Calculated properties

[PET-OMAD-S (machine-learned potential)] rhombohedral AuPO2 (R-3m): cell volume per atom = 12.8 Å³/atom
[DFT-PBEsol] trigonal InGaAl4N6 (P3m1), +1.6% isotropic strain within the (11-20) plane: effective mass of electrons = 0.28 m_0
[DFT-PBEsol] SrTi2B2O7 (R32), -1.5% uniaxial strain along [11-20]: a = 5.108 Å, c-axis length = 25.09 Å, density = 2.817 g/cm³, mean nearest-neighbour distance = 1.584 Å, shortest Ti–neighbor distance in the first coordination shell = 1.813 Å, d_max from Ti to its first coordination shell = 1.949 Å
[PBE+D3(BJ)] monoclinic TiSnNbSe6 (Cm): enthalpy of formation = -0.73 eV per atom
[DFT-PBE] cubic PrYAl4 (F-43m): magnetic moment per atom = 0.43 μB per atom
[SevenNet-l3i5 (machine-learned potential)] TiW2NbCo8 (P3m1) (remark: without LO-TO splitting): highest-frequency Γ mode without LO–TO splitting = 393 cm^-1
[LAK] wüstite (iron(II) oxide): mean density of states in a window of roughly ±0.2 eV centred on EF = 0.606 states/eV per atom, Fermi-surface average of vF = 3.276 10⁵ m/s, spin polarization near the Fermi level = -99.71 %, largest local magnetic moment (spin contribution) = 3.703 Bohr magnetons [experiment: ordered moment = 4.03 μB (for Fe, for the composition Fe₀.₉₉O, at 8 K, by neutron diffraction, on a powder)]
[DFT (LDA)] trigonal CoNiTe2 (P-3m1), uniaxial strain ∥ [0001]: +2%: computed energy band gap = 0.00 eV
[DFT (r2SCAN)] orthorhombic KBiHf2O6 (Pmm2), uniaxial strain ∥ [010]: +3% (remark: doubtful): effective mass of electrons = 1.17 m_0
[PET-OMat-S (machine-learned potential)] orthorhombic TaW4 (Fmmm) (remark: without LO-TO splitting): highest-frequency Γ mode without LO–TO splitting = 205 cm^-1
[rigid-ion Morse (force field)] rhombohedral MgZnGe2O6 (R3) (remark: without LO-TO splitting): highest-frequency Γ mode without LO–TO splitting = 865 cm^-1
[DFT-PBEsol] orthorhombic PbBiFeTiO6 (Imm2), -1% isotropic strain within the (100) plane: effective mass of electrons = 1.48 m_0
[SevenNet-0 (machine-learned potential)] orthorhombic ordered In0.75Ga0.25As (Pmm2), +2% biaxial strain in (001), no Poisson relaxation: elastic strain energy = 6.664 meV/atom, mean in-plane stress σ∥ (positive = tensile) = 1.813 GPa
[hybrid DFT (HSE06)] trigonal ordered Zr0.5Ti0.5S2 (P-3m1), -1.2% isotropic strain within the (0001) plane (remark: doubtful: the step to a band edge, which was taken from another method's bands, may not hold here): computed energy band gap = 0.72 eV
[DFT-PBE] trigonal TiCoNi2Al2 (P3m1), +2% isotropic strain within the (0001) plane: a = 4.191 Å, c-axis length = 5.045 Å, density = 6.018 g/cm³, mean nearest-neighbour distance = 2.500 Å, shortest Al–neighbor distance in the first coordination shell = 2.505 Å, d_max from Al to its first coordination shell = 2.975 Å
[MACE-MPA-0 (machine-learned potential)] orthorhombic Ga2AlSbAs2 (Imm2) (remark: without LO-TO splitting): highest-frequency Γ mode without LO–TO splitting = 316 cm^-1
[DFT (LDA)] trigonal WMo3Se3Te5 (P3m1), under +3.38% shear between [1-100] and [0001]: effective mass of electrons = 0.47 m_0
[PET-OMAD-S+D3(BJ) (machine-learned potential)] trigonal PbSi2C3 (P3m1): enthalpy of formation = 0.51 eV per atom
[DFT-PBEsol] ZrO2 (Pca21): computed minimum direct band gap = 3.957 eV [experiment: ZrO2 (monoclinic, P21/c): smallest direct gap = 5.3 eV (electron energy loss spectroscopy)]
[PET-OMat-S (machine-learned potential)] cubic MgYAuCd (F-43m) (remark: without LO-TO splitting): highest-frequency Γ mode without LO–TO splitting = 191 cm^-1
[DFT-PBEsol] HfSnSe2Te2, nanosheet: mean density of states in a window of roughly ±0.2 eV centred on EF = 0.260 states/eV per atom
[DFT-PBEsol] α-pentatantalum trisilicide (I4/mcm), +2.4% isotropic strain within the (001) plane: computed energy band gap = 0.00 eV [experiment: unstrained Ta5Si3 (I4/mcm): band gap = 0 eV (metallic, no gap)]
[PET-OMAD-S (machine-learned potential)] Ag2As2S3TeSe2 (Cm): cell volume per atom = 25.2 Å³/atom
[PET-OMat-S (machine-learned potential)] tetragonal ordered Cd1.5Hg1.5P2 (P-42m): lowest q = 0 optical phonon frequency ν_opt (minus sign if imaginary) = -46.48 cm^-1
[GW (G0W0@PBE)] YAlN2 (P4/mmm): computed energy band gap = 0.82 eV
[DFT-PBE] cubic IrIn (Pm-3m), +3% isotropic strain within the (001) plane: computed energy band gap = 0.00 eV
[LAK] tetragonal LaMnMg2 (P4/mmm), using the LaMnAl2 cell parameters: computed energy band gap = 0.00 eV
[DFT-PBE] trigonal GaAl2PAs2 (P3m1), uniaxial strain ∥ [0001]: +0.75% (remark: doubtful): static εr = 12.5
[PBE0@PBE] ordered W0.5Mo0.5S2, nanosheet, strained +1% along both in-plane axes: computed energy band gap = 2.69 eV
[DFT-PBEsol] orthorhombic ordered W0.25Mo0.75 (Immm): a = 3.133 Å, b-axis lattice constant = 4.437 Å, c-axis length = 8.887 Å, density = 12.68 g/cm³, mean nearest-neighbour distance = 2.716 Å
[DFT-PBEsol] Al (Im-3m): mean density of states in a window of roughly ±0.2 eV centred on EF = 0.418 states/eV per atom, total energy with respect to the P63/mmc structure = 84.13 meV/atom
[PET-OMat-S (machine-learned potential)] Ga4N3As (Cm): cell volume per atom = 14.4 Å³/atom